Simulation summary

At the AM05 level, trigonal B2Al4P5As (space group P3m1, #156) (+1.5% biaxial strain in the (0001) plane) shows an atomic volume of 18.3 Å³/atom.
According to N12, Hf2Ge2SeS (space group P4mm) has an atomic volume of 17.2 Å³/atom.
Experiment gives SiC (R3m) at ambient pressure a volume of 10.33 Å³/atom (diffraction). According to vdW-DF2, orthorhombic SiC (space group Imm2, #44) (at 10 GPa) has an atomic volume of 11.1 Å³/atom.
At the HSE level, trigonal tungsten tantalum vanadium carbide WTa2V3C3 (space group P3m1, #156) shows an atomic volume of 11.9 Å³/atom.
According to optB86b-vdW, monoclinic rubidium potassium silver arsenide RbKAgAs (space group P21/m, #11) has an atomic volume of 30.7 Å³/atom.
According to PET-MAD-S 1.6+D3(BJ) (machine-learned potential), rhombohedral HgGeCl6 (space group R-3, #148) has an atomic volume of 22.9 Å³/atom.
At the PET-OMat-S (machine-learned potential) level, triclinic Ag4TeS7 (space group P1, #1) shows an atomic volume of 24.1 Å³/atom.
According to SevenNet-0 (machine-learned potential), Al3GaTiO8 (space group Cm) has an atomic volume of 10.8 Å³/atom.
At the SCAN level, tetragonal Ba4H4IBr3 (space group I4mm, #107) shows an atomic volume of 26.3 Å³/atom.
At the GGA-PBEsol level, RbScGeBr6 (space group P312) shows an atomic volume of 35.7 Å³/atom.
Measurements on unstrained NiSi (Pnma) find a volume of 12.09 Å³/atom (diffraction). According to PET-MAD-S 1.6 (machine-learned potential), B20 NiSi (space group P213, #198) (+1.2% uniaxial strain along [001]) has an atomic volume of 11.2 Å³/atom.
According to HISS+SOC, Cd5ZnSeS3Te2 (space group Cm) (-3% biaxial strain in the (010) plane) has an atomic volume of 26.8 Å³/atom.
At the MACE-MPA-0 (machine-learned potential) level, tetragonal rubidium lithium technetium oxide Rb2LiTcO4 (space group I-4, #82) shows an atomic volume of 17.8 Å³/atom.
According to GGA-PBEsol, trigonal ScCsGeBr6 (space group P312, #149) (at 1 GPa) has an atomic volume of 35.4 Å³/atom.
At the GGA-PBEsol level, monoclinic Zn2Hg2Se3Te (space group Pm, #6) (remark: doubtful: two programs disagree under PBEsol) shows an atomic volume of 26.8 Å³/atom.
According to GGA-PBEsol, rhombohedral InB4P2Sb3 (space group R3m, #160) (at 4 GPa) has an atomic volume of 17.1 Å³/atom.
As measured, Ag2CO3 (P21/m) at ambient pressure has a volume of 12.57 Å³/atom (diffraction). At the r²SCAN level, monoclinic Ag2CO3 (at 2.5 GPa) shows an atomic volume of 11.9 Å³/atom.
At the r²SCAN level, tetragonal Rb2PoI6 (space group I4/m, #87) shows an atomic volume of 46.1 Å³/atom.
Experimentally, unstrained Pd3Ta (I4/mmm) has a volume of 15.01 Å³/atom (diffraction). At the CHGNet 0.3.0 (machine-learned potential) level, D022 Pd3Ta (-1.5% biaxial strain in the (001) plane) shows an atomic volume of 15.5 Å³/atom.
At the PET-OMAD-S (machine-learned potential) level, orthorhombic Sn2GeSiO8 (space group Cmmm, #65) shows an atomic volume of 10.3 Å³/atom.
At the r²SCAN level, Ti5MoAl2C4 (space group P-3m1) shows an atomic volume of 12.6 Å³/atom.
According to HSE, orthorhombic Zr4CN3 (space group Pmmm, #47) has an atomic volume of 12.1 Å³/atom.
As measured, SnSe2 (P-3m1) has a volume of 25.73 Å³/atom (diffraction). According to r²SCAN, cubic tin selenide SnSe2 (space group Fd-3m, #227) has an atomic volume of 27.2 Å³/atom.
According to r²SCAN, monoclinic zirconium titanium vanadium arsenide Zr4Ti3VAs4 (space group C2/m, #12) has an atomic volume of 17.4 Å³/atom.